Simulation summary

[r²SCAN] Mo2AsS2 [P21/m]: length of lattice vector a = 6.324 angstrom, cell parameter along the b axis = 3.200 angstrom, c-axis lattice parameter = 8.763 angstrom, mass per unit volume = 6.368 g/cc, ⟨d_NN⟩ = 2.419 angstrom, ∠(a, c) of the conventional cell = 103.3 degrees
[HSE06] MgZn5S2Se4 [Cm]: length of lattice vector a = 20.72 angstrom, cell parameter along the b axis = 3.991 angstrom, c-axis lattice parameter = 6.537 angstrom, mass per unit volume = 4.491 g/cc, ⟨d_NN⟩ = 2.414 angstrom, ∠(a, c) of the conventional cell = 90.10 degrees
[PBEsol] tetragonal CaMnRuGe2 [I-4m2]: length of lattice vector a = 4.009 angstrom, c-axis lattice parameter = 10.73 angstrom, mass per unit volume = 6.576 g/cc, ⟨d_NN⟩ = 2.570 angstrom, smallest interatomic separation = 2.433 angstrom
[r²SCAN] monoclinic Sr3SiCl2 [C2/m], tellurium on the chlorine site, 1 of 10 replaced: length of lattice vector a = 7.659 angstrom, cell parameter along the b axis = 13.74 angstrom, c-axis lattice parameter = 4.466 angstrom, average bond length at the dopant site (6 nearest neighbors) = 3.249 angstrom, lattice volume change on a per-atom basis = 1.452 %
[r²SCAN] orthorhombic ordered Sc0.2In0.6Ga0.2N [Imm2]: length of lattice vector a = 3.447 angstrom, cell parameter along the b axis = 3.450 angstrom, c-axis lattice parameter = 24.32 angstrom
[r²SCAN] hexagonal VW2CN2 [P-6m2]: length of lattice vector a = 2.854 angstrom, c-axis lattice parameter = 8.287 angstrom
[r²SCAN] Nb2Ni3Si [P63/mmc]: length of lattice vector a = 4.826 angstrom, c-axis lattice parameter = 7.641 angstrom
[r²SCAN] monoclinic SrIrZnO5 [C2/c]: length of lattice vector a = 6.670 angstrom, cell parameter along the b axis = 9.375 angstrom, c-axis lattice parameter = 7.292 angstrom
[r²SCAN] wolframite InNbO4, silver on the indium site, 1 of 4 replaced: length of lattice vector a = 4.845 angstrom, cell parameter along the b axis = 5.804 angstrom, c-axis lattice parameter = 5.160 angstrom, average bond length at the dopant site (6 nearest neighbors) = 2.175 angstrom, lattice volume change on a per-atom basis = -0.023 %
[r²SCAN] Lu5Tl3 [P63/mcm]: length of lattice vector a = 8.774 angstrom, c-axis lattice parameter = 6.441 angstrom
[r²SCAN] cubic BaSrCoWO6 [F-43m] (remark: not the ground state): length of lattice vector a = 7.993 angstrom
[PBEsol] rhombohedral ordered Rb0.5Na0.5HgBr3 [R-3], silver on the mercury site, 1 of 8 replaced: length of lattice vector a = 7.096 angstrom, c-axis lattice parameter = 24.85 angstrom, average bond length at the dopant site (6 nearest neighbors) = 2.737 angstrom, lattice volume change on a per-atom basis = -0.542 %
[r²SCAN] tetragonal MgRh2PtB [P4/mmm], carbon on the boron site, 1 of 8 replaced: length of lattice vector a = 4.089 angstrom, c-axis lattice parameter = 4.107 angstrom, average bond length at the dopant site (6 nearest neighbors) = 2.025 angstrom, lattice volume change on a per-atom basis = -0.234 %
[r²SCAN] tetragonal Ga4NP2As [P-4m2], tin on the phosphorus site, 1 of 8 replaced: length of lattice vector a = 3.749 angstrom, c-axis lattice parameter = 10.64 angstrom, average bond length at the dopant site (4 nearest neighbors) = 2.540 angstrom, lattice volume change on a per-atom basis = 2.448 %
[r²SCAN] A15 Ti3Ir [Pm-3n], W substituting for Ti, 1 in 24: length of lattice vector a = 4.997 angstrom, average bond length at the dopant site (14 nearest neighbors) = 2.898 angstrom, lattice volume change on a per-atom basis = -0.164 %
[HSE06] tetragonal Tl6SI4 [P4/mnc]: length of lattice vector a = 9.475 angstrom, c-axis lattice parameter = 9.903 angstrom; vs measured: a = 9.176, c = 9.588 Å (293 K, diffraction)